{"formula": "tetragonal Rh3Si", "sg": "P4/mmm", "xc": "MACE-MPA-0 (machine-learned potential)", "volume [Å³ per atom]": 13.5}
{"formula": "monoclinic Mg2Si2PSb3", "sg": "C2", "xc": "PBEsol", "volume [Å³ per atom]": 27.2}
{"formula": "tetragonal AlW4", "sg": "I4/m", "xc": "HSE06", "volume [Å³ per atom]": 15.6}
{"formula": "CeFeGe3", "sg": "I4mm", "case": "at 2.5 GPa", "xc": "SCAN+rVV10", "volume [Å³ per atom]": 17.1}
{"formula": "orthorhombic LaYNiCu", "sg": "Amm2", "xc": "LDA", "volume [Å³ per atom]": 20.7}
{"formula": "K3RbCu2Sb2", "sg": "Pm", "xc": "MACE-MPA-0 (machine-learned potential)", "volume [Å³ per atom]": 33.9}
{"formula": "orthorhombic In3AlAs2Sb2", "sg": "Pmm2", "xc": "GAM", "volume [Å³ per atom]": 32.7}
{"formula": "monoclinic LaAlTe2", "sg": "Pm", "case": "uniaxial strain ε = -2.4% along [001]", "xc": "r²SCAN", "volume [Å³ per atom]": 29.4}
{"formula": "tetragonal La2SbSe", "sg": "P4/mmm", "xc": "LDA+SOC", "volume [Å³ per atom]": 30.0}
{"formula": "pyrochlore scandium disilicate", "xc": "PET-OMAD-S+D3(BJ) (machine-learned potential)", "volume [Å³ per atom]": 9.0, "experimental value": "Sc2Si2O7 (C2/m): volume 11.47 Å³/atom (diffraction)"}
{"formula": "CuAu2AsS4", "sg": "I-42m", "xc": "MACE-MPA-0 (machine-learned potential)", "volume [Å³ per atom]": 21.4}
{"formula": "trigonal TaCo2P2", "sg": "P-3m1", "xc": "optB86b-vdW", "volume [Å³ per atom]": 13.1}